DFT results

We ran TPSS on tetrataenite (NiFe) (under uniaxial strain of +1.5% in the [100] direction) and found that its magnetic moment is 1.64 Bohr magnetons per atom. As measured, unstrained Fe0.5Ni0.5 (alloy, Fm-3m) has a saturation moment per atom of 1.65 μB (magnetisation).

When Rb2VF4 (I4/mmm) (+1% biaxial strain in the (001) plane, other dimensions held) is calculated with DFT (r2SCAN), the magnetic moment is 0.00 Bohr magnetons per atom.

We ran WC on Ag1 Co1 P1 (F-43m, #216) and found that its magnetic moment is 0.34 Bohr magnetons per atom.

We ran hybrid DFT (HSE06) on Mn1 O2 Se2 Sr2 Zn1 (Cm, #8) and found that its magnetic moment is 0.00 Bohr magnetons per atom.

When Br5 Na2 Ni1 (I4mm, #107) is calculated with DFT (r2SCAN) (remark: doubtful: it relaxed to a cell whose proportions differ from the given one's by over 8%), the magnetic moment is 0.12 Bohr magnetons per atom.

We ran hybrid DFT (HSE06) on AcCuSO6 (P312) and found that its magnetic moment is 0.22 Bohr magnetons per atom.

When Eu2 Pd3 (Immm, #71) is calculated with HISS, the magnetic moment is 2.85 Bohr magnetons per atom.

When hexagonal Co3N (under uniaxial strain of +0.75% in the [0001] direction) is calculated with hybrid DFT (HSE06), the magnetic moment is 1.51 Bohr magnetons per atom.

When Ba1 Fe1 O3 (Pm-3m, #221) is calculated with LDA+U, the magnetic moment is 0.80 Bohr magnetons per atom. In experiments on it, the saturation moment per atom is 0.7 μB (cubic perovskite, powder, in a saturating field, magnetisation).

When NbRuFe4 (F-43m) is calculated with DFT-PBEsol, the magnetic moment is 0.96 Bohr magnetons per atom.

When MnHgCl2 (C2/m) (+1.6% biaxial strain in the (010) plane) is calculated with DFT-PBEsol, the magnetic moment is 0.00 Bohr magnetons per atom.

We ran optB88-vdW on L12 Ni3Fe (Pm-3m, #221) (-1.2% biaxial strain parallel to (001)) and found that its magnetic moment is 1.15 Bohr magnetons per atom. When unstrained Ni3Fe (Pm-3m) is measured, the saturation moment per atom is 1.183 μB (magnetic induction).

When AlB2-type CrB2 (P6/mmm) (+2.25% biaxial strain in the (11-20) plane, other dimensions held) is calculated with vdW-DF2, the magnetic moment is 0.59 Bohr magnetons per atom.

We ran DFT (r2SCAN) on Mn1 Te4 Zn3 (P-42m, #111) (-0.8% biaxial strain parallel to (110)) and found that its magnetic moment is 0.00 Bohr magnetons per atom.

When Co2 In1 Ta1 (Fm-3m, #225) is calculated with DFT-PBEsol, the magnetic moment is 0.49 Bohr magnetons per atom.

We ran HISS on Hg2 Mg1 Mn1 Te4 (P-4m2, #115) (remark: not the ground state) and found that its magnetic moment is 0.62 Bohr magnetons per atom.

When D03 Fe3Ge (under uniaxial strain of -1.2% in the [111] direction) is calculated with DFT-PBEsol, the magnetic moment is 1.27 Bohr magnetons per atom. In experiments on unstrained Fe3Ge (Fm-3m), the saturation moment per atom is 1.323 μB (saturation magnetisation).

We ran DFT (LDA) on Mn1 O3 Sr2 (Immm, #71) (under uniaxial strain of +1% in the [010] direction) and found that its magnetic moment is 0.58 Bohr magnetons per atom.

We ran HISS on Ge4 La2 Mn2 Ni1 Pd1 (C222, #21) and found that its magnetic moment is 0.89 Bohr magnetons per atom.

We ran hybrid DFT (HSE06) on Fe1 Ni1 Pt2 (P4/mmm, #123) (under uniaxial strain of -0.75% in the [001] direction) and found that its magnetic moment is 1.42 Bohr magnetons per atom.

We ran hybrid DFT (HSE06) on Ag1 Co1 Ga1 Zn1 (F-43m, #216) (at the lattice parameters of IrCoZnGa) and found that its magnetic moment is 0.40 Bohr magnetons per atom.

When Co3 Ni1 (P-6m2, #187) is calculated with hybrid DFT (HSE06) (remark: doubtful: the cells may be in different spin or electronic states, so their differences needn't come from the stated change), the magnetic moment is 1.62 Bohr magnetons per atom.

We ran r2SCAN+rVV10 on CrRh2 (Immm) (on the lattice of MoRh2) (remark: doubtful) and found that its magnetic moment is 0.64 Bohr magnetons per atom.

When Ba2Mn4Pb3Ge (Amm2) is calculated with hybrid DFT (HSE06) (remark: not the ground state), the magnetic moment is 1.77 Bohr magnetons per atom.

We ran HISS on ordered CuSn0.5Ge0.5O3 (Pmm2, #25) (remark: not the ground state) and found that its magnetic moment is 0.20 Bohr magnetons per atom.

When In1 Ni3 (Pm-3m, #221) is calculated with DFT (r2SCAN), the magnetic moment is 0.22 Bohr magnetons per atom.

When Ti4Al (I4/m) (on the lattice of Zr4Al) is calculated with optB88-vdW, the magnetic moment is 0.16 Bohr magnetons per atom.

When EuMn2P2 (P-3m1) is calculated with vdW-DF-cx+U, the magnetic moment is 2.11 Bohr magnetons per atom.

When ordered PbMnS1.5Te0.5 (Pm, #6) is calculated with DFT-PBEsol (remark: not the ground state), the magnetic moment is 1.25 Bohr magnetons per atom.

When MnMoCo2 (P4/mmm) is calculated with AM05, the magnetic moment is 0.26 Bohr magnetons per atom.

When F2 Gd1 O2 Y1 (C2/m, #12) is calculated with DFT (LDA), the magnetic moment is 1.17 Bohr magnetons per atom.

When Ag2 Cr1 O2 (P-3m1, #164) is calculated with hybrid DFT (HSE06), the magnetic moment is 0.60 Bohr magnetons per atom.